First-principles data

Hf2Sn3O10 in Cmmm, #65 by HSE => calculated smallest direct gap 3.884 eV
sigma-Ni2P2O7, ε_biax = -2% in the (001) plane by GGA-PBEsol (remark: not the ground state) => longest distance from O to its first shell of neighbours 1.558 Å, strain normal to the (001) plane 2.170 %
GeSn2N4 in P21/m, #11, +1% uniaxial deformation along [001] by MACE-MPA-0 (machine-learned potential) => volume 16 Å³/atom
ordered In0.5Ga0.25Al0.25P in Cm, #8 by GGA-PBE => volume 23 Å³/atom
ordered Ga0.6Al0.4As0.2Sb0.8 in Imm2, #44, under +4.5% shear between [100] and [001] by GGA-PBEsol => energy relative to the unstrained cell 6.886 meV/atom, shear stress 1.769 GPa
beta-Sn-type InSb, ε_biax = -1% in the (001) plane by GGA-PBEsol => volume 26 Å³/atom [experimental value: unstrained InSb (F-43m): volume 33.85 Å³/atom (diffraction)]
GeSi5C6 in P3m1, on the lattice of SnSi5C6 by GGA-PBEsol => hole mass (harmonic mean over directions) 0.583 m_e
Hg3PAs in P-6m2 by SevenNet-l3i5 (machine-learned potential) => volume 27 Å³/atom
SrZnAsI in Pmm2 by TPSS (remark: doubtful: it includes the strain energy of another functional's geometry) => formation energy -0.7 eV/atom
ordered InAs0.2Sb0.8 in R3m, #160 by r²SCAN (remark: doubtful: it includes the strain energy of another functional's geometry) => formation energy -0.3 eV/atom
ordered Hf0.5Zr0.5N in P-6m2, #187 by GGA-PBEsol => formation energy -1.9 eV/atom
epsilon-CoSi by r²SCAN => lowest optical phonon at the zone centre (negative if imaginary) 206.9 cm⁻¹
Al4C2Si in R3m, #160 by LDA => volume 14 Å³/atom
ScRuB in P-62m, #189 by PET-MAD-S 1.6 (machine-learned potential) => volume 13 Å³/atom
Ti2GeO6 in C222 by GGA-PBE => volume 19 Å³/atom
ordered GaSb0.5As0.5 in C2/m, #12 by GGA-PBEsol => volume 26 Å³/atom
ordered Ti0.5Zr0.5SiO4 in I-4m2, #119, cell parameters taken from HfZrSi2O8 by GGA-PBE => calculated smallest direct gap 2.342 eV
SrGa2Se4 in Cccm, #66, ε_biax = -1.2% in the (010) plane by GGA-PBEsol => energy relative to the unstrained cell 2.022 meV/atom, mean in-plane stress, positive in tension -0.967 GPa
rock-salt KBr by r²SCAN => melting point 910.1 K [experimental value: melting point 1007 K (CRC Handbook value)]
TaTiC2 in P4/mmm by PET-OMAD-S (machine-learned potential) => formation energy -0.9 eV/atom
Pd2Co3 in R-3m, +0.8% biaxial strain in the (001) plane by MEAM (force field) => volume 13 Å³/atom
HfSnO4 in Cmmm, #65, ε_biax = +0.8% in the (010) plane by PET-OMat-S (machine-learned potential) => energy relative to the unstrained cell 2.565 meV/atom, mean in-plane stress, positive in tension 3.981 GPa
Sc2GaAlO6 in P-6m2, -1.6% uniaxial strain along [0001] by GGA-PBE => electron effective mass 0.56 m_e
zinc-blende ZnSe in F-43m, #216 by GW (G0W0 from PBE) => calculated smallest direct gap 2.373 eV [experimental value: band gap 2.82 eV (zincblende, direct)]
Al4HfZrC5 in R3m, #160, ε_biax = -0.8% in the (0001) plane by MACE-MPA-0 (machine-learned potential) => energy relative to the unstrained cell 2.251 meV/atom, mean in-plane stress, positive in tension -3.841 GPa
GeInGa3Te7 in P3m1, #156, cell parameters taken from GeBiGa3Te7 by rVV10 => calculated band gap 0.0 eV
ordered GaAs0.25P0.25Sb0.5 in Pm, #6 by HSE => calculated band gap 0.4 eV
Mo2SSe3 in P3m1 by GFN1-xTB (tight binding) (remark: doubtful: it relaxed to a cell whose proportions differ from the given one's by over 8%) => volume 20 Å³/atom
NdZn2Si2 in I4/mmm, #139, cell parameters taken from NdNi2Si2 by GGA-PBEsol => mean distance to the nearest neighbour 2.437 Å, mean distance from the Zn site to its 4 nearest neighbours 2.367 Å
HfWN2 in P-6, +1.6% biaxial strain in the (0001) plane by GGA-PBE => strain normal to the (0001) plane -0.765 %
14H-SiC in P3m1, #156, +1.6% (0001) biaxial strain, out-of-plane dimension fixed by PBE0@PBE => calculated smallest direct gap 4.577 eV [experimental value: unstrained SiC (cubic, F-43m): smallest direct gap 6.0 eV (300 K)]
rock-salt HfN in Fm-3m by LDA => density of states within about 0.2 eV of the Fermi level 0.293 states/eV per atom, mean Fermi velocity 11.22 10⁵ m/s, shear modulus (Hill average) 180.8 GPa, Young's modulus (Hill average) 453.8 GPa, elastic constant C11 692.5 GPa, elastic constant C12 116.5 GPa [experimental value: shear modulus 202 GPa (cubic), Young's modulus 420 GPa (ceramic, 298 K, stoichiometric, porosity unknown), C11 679 GPa (rock salt), C12 119 GPa (295 K, neutron scattering)]